First-principles data

PBEsol run on Li7NbO6 (R3), +2% biaxial strain in the (0001) plane (remark: doubtful) finished: electron effective mass m* = 2.56 mₑ
SevenNet-0 (machine-learned potential) run on monoclinic Sn₃Si₂ (No. 8), under biaxial strain of -1% in the (001) plane finished: atomic volume = 28.9 Å³/atom
SevenNet-0 (machine-learned potential) run on rhombohedral Ag₃AsO₃ (No. 161), under biaxial strain of -1% in the (0001) plane finished: atomic volume = 14.4 Å³/atom
r2SCAN run on cubic Nb (niobium) (No. 229), pressurized to 2 GPa finished: atomic volume = 18.1 Å³/atom [experiment: Nb (Im-3m) at ambient pressure: volume 18.07 Å³/atom (diffraction)]